DFT results

- CrNiRh [Imm2, orthorhombic]: r2SCAN meta-GGA E_f 0.0 eV atom⁻¹
- NaO6OsRa2 [Fm-3m, cubic]: r2SCAN meta-GGA E_f -2.2 eV atom⁻¹
- LuO11Sr2Ta3 [R-3c, rhombohedral]: HSE06 hybrid DFT E_f -3.2 eV atom⁻¹
- MoFeB [Pnma], no spin: r2SCAN meta-GGA E_f -0.2 eV atom⁻¹
- Ti2VRh3As3 [I-4m2]: DFT (PBE) E_f -0.7 eV atom⁻¹
- GdSiZn [P-6m2, hexagonal]: DFT (PBE) E_f -0.6 eV atom⁻¹
- U4Re7Si6 [Im-3m]: DFT (PBE) E_f -0.5 eV atom⁻¹
- LuPdP [Pnma]: r2SCAN meta-GGA E_f -1.3 eV atom⁻¹
- AuInS2 [P63/mmc, hexagonal]: r2SCAN meta-GGA E_f -0.5 eV atom⁻¹
- bcc P: r²SCAN+rVV10 E_f 0.9 eV atom⁻¹; vs measured: P (red): formation enthalpy = -0.181 eV/atom (298 K, relative to white phosphorus)
- CoCsO2 [I-42d, tetragonal]: HSE06 hybrid DFT E_f -1.4 eV atom⁻¹
- Au2Lu7Te2 [Imm2, orthorhombic]: DFT (PBE) E_f -0.8 eV atom⁻¹
- CoO6S2 [R-3, rhombohedral]: r²SCAN+U E_f -1.4 eV atom⁻¹
- LaPt3Si2 [P6/mmm, hexagonal]: r2SCAN meta-GGA E_f -0.9 eV atom⁻¹
- NaCu3Nb4O12 [Im-3]: r2SCAN meta-GGA E_f -2.3 eV atom⁻¹
- LiS2Sn [Fd-3m, cubic]: DFT (PBEsol) E_f -0.8 eV atom⁻¹
- MoO3 [P-1, triclinic], no spin: r²SCAN+rVV10 E_f -2.0 eV atom⁻¹; vs measured: MoO3 (molybdite, Pnma): formation enthalpy = -745.2 kJ/mol (298 K)
- Cs2NaRuO4 [P-1]: DFT (PBE) E_f -1.3 eV atom⁻¹
- RbScSe2 [R-3m, rhombohedral]: r²SCAN+rVV10 E_f -1.9 eV atom⁻¹
- quadruple perovskite Cu3Mn4O12Th: PBE+U E_f -1.8 eV atom⁻¹
- NaAgI2 [R-3m]: r2SCAN meta-GGA E_f -0.8 eV atom⁻¹
- Y3ZrSb5 [P63/mcm]: r2SCAN meta-GGA E_f -1.0 eV atom⁻¹
- B2CsF7 [P-1, triclinic]: DFT (PBEsol) E_f -3.0 eV atom⁻¹
- Ir3Pa3Sb4 [I-43d, cubic]: r2SCAN meta-GGA E_f -0.9 eV atom⁻¹
- KCuP2S6 [P1]: r2SCAN meta-GGA E_f -0.6 eV atom⁻¹
- NSnTb3 [Pm-3m, cubic]: r2SCAN meta-GGA E_f -1.2 eV atom⁻¹
- Cl6Na2Zr [Pnnm, orthorhombic]: DFT (PBE) E_f -1.9 eV atom⁻¹; vs measured: Cl6Na2Zr (P-3m1): formation enthalpy = -1835 kJ/mol (298 K)
- SrHfTa2O8 [P2/c]: HSE06 hybrid DFT E_f -3.2 eV atom⁻¹
- AgF6Pd [P-1, triclinic]: DFT (PBE) E_f -1.2 eV atom⁻¹
- AcAu2 [P6/mmm]: r2SCAN meta-GGA E_f -0.9 eV atom⁻¹
- EuKO2 [R-3m, rhombohedral]: r2SCAN meta-GGA E_f -2.6 eV atom⁻¹
- S-Al2CuMg: r2SCAN meta-GGA E_f -0.2 eV atom⁻¹; vs measured: formation enthalpy = -63.3 kJ/mol